Computed values

Cs4Te4Zr (P-1, No. 2) / HSE06 / theoretical bandgap: 2.9 eV
Pd2SbSn (P-6m2, No. 187) / r²SCAN / total magnetic moment per atom: 0.0 Bohr magnetons per atom
B20 AuBe / r²SCAN / G: 47 GPa / Young's modulus of elasticity: 129 GPa
Ge5Y (Cmcm, No. 63) / r²SCAN / volume: 20 Å³/atom
8H hexagonal perovskite Ba2CrO6Ta / r²SCAN / G: 94 GPa / Young's modulus of elasticity: 235 GPa
Ag5CdLi2 (Pbam, No. 55) / r²SCAN / K0: 73 GPa
Bi2MnNiO6 (C2/c, No. 15), (111) slab / r2SCAN+U+rVV10 / electron affinity χ from a semilocal functional: 3.78 eV / ionisation energy I at the semilocal level: 5.16 eV
CoPt4 (I4/mmm, No. 139) / r²SCAN / mass density: 19.18 g/cc / energy relative to competing phases: 32 meV/atom / cohesive energy: 5.55 eV/atom / density of states at the Fermi energy: 1.04 per eV per atom
clinopyroxene Ge2MnNaO6, (110) slab / r2SCAN+U / E_vac − E_VBM: 6.2 eV
Ca2CuGa (P2_1/m, No. 11) / r2SCAN+rVV10 / elongation of the equilibrium morphology: 1.1 / ECS flatness: 1.28 / percentage of total facet area from the dominant form in the equilibrium morphology: 27 % / surface energy weighted by Wulff facet area fractions: 0.799 J m⁻² / nanoparticle formation energy (size 5 nm): -0.131 eV/atom / sphericity of the Wulff shape: 0.92
Cd2HgMgS4 (I-42m, No. 121), (001) slab / r2SCAN+rVV10 / surface formation energy: 0.8 J m⁻²
Sn2SeS (Pmc21) / HSE06 / theoretical smallest valence-to-conduction band separation at the same k-point: 1.38 eV / theoretical E_gap with SO coupling: 0.86 eV
Ag40InS32Sb7 (Cm, No. 8) / r2SCANh / total magnetic moment per atom: 0.0 Bohr magnetons per atom
Si3W5 (I4/mcm, No. 140) / r2SCAN+rVV10 / G: 140 GPa / Young's modulus of elasticity: 362 GPa
O4Sc2Y (Cmmm, No. 65) / r2SCAN+rVV10 / K0: 129 GPa
BiGa2La5 (I4/mcm, No. 140) / r2SCAN+rVV10 / theoretical bandgap: 0.0 eV
weberite-type O7TaY3 (C222_1, No. 20) / r²SCAN / volume: 13 Å³/atom; vs expt.: volume = 13.17 Å³/atom (diffraction)
BaSrTi2O6 (P4/mmm), (110) surface / r2SCAN+rVV10 / surface formation energy: 1.5 J m⁻²
Ca3Ga3N5 (P-1, No. 2) / r²SCAN / ΔEf: -0.8 eV/atom
Cu4Hf2Ni3 (C2/m, No. 12), (010) slab, no spin / r²SCAN / surface formation energy: 2.3 J m⁻²
Ni3Ta (Pmmn, No. 59), (100) slab, no spin / r2SCAN+rVV10 / surface formation energy: 2.8 J m⁻²
Ge2NiPt (P2_1/m, No. 11) / r²SCAN / ΔEf: -0.4 eV/atom
AuBi2 (Pa-3, No. 205) / r²SCAN / K0: 70 GPa
InS3Si (P-31m, No. 162) / HSE06 with spin-orbit coupling where it matters, averaged at 300 K, over all directions / HSE06 mean hole effective mass mh*: 1.22 m0
KScO2 (R-3m), (10-14) surface / r²SCAN / E_vac − E_VBM: 4.1 eV
Bi2Sn2Te5 (P-3m1, No. 164) / HSE06 / theoretical bandgap: 0.0 eV
BaW2O6 (C2/m) / HSEsol / ΔEf: -2.4 eV/atom
Hf2ZrFe9 (R-3m) / r²SCAN / volume: 14 Å³/atom
CdAl4Sb4S (Imm2) / r²SCAN / mass density: 4.32 g/cc / energy relative to competing phases: 14 meV/atom / cohesive energy: 3.25 eV/atom
Co2Gd2Mg (Cmmm, No. 65) / r²SCAN / G: 28 GPa / Young's modulus of elasticity: 72 GPa
perovskite CrInO3 / r2SCAN+U+rVV10 / largest site-resolved magnetic moment: 2.40 μ_B / magnetic polarization J: 0.00 T / magnetic energy difference ΔE = E_other − EFM (lowest-energy other order): -18 meV per magnetic atom; vs expt.: ordered moment = 2.5 μB (for Cr, at 1.5 K, by neutron diffraction, on a polycrystal)
AlCOSc (R-3m, No. 166), (01-12) slab / HSE06, as a correction to r2SCAN+rVV10 (remark: about 1.2 eV less on a face of like energy) / ionization potential from the HSE06 hybrid functional: 3.53 eV / HSE06 electron affinity of the most stable surface: 2.35 eV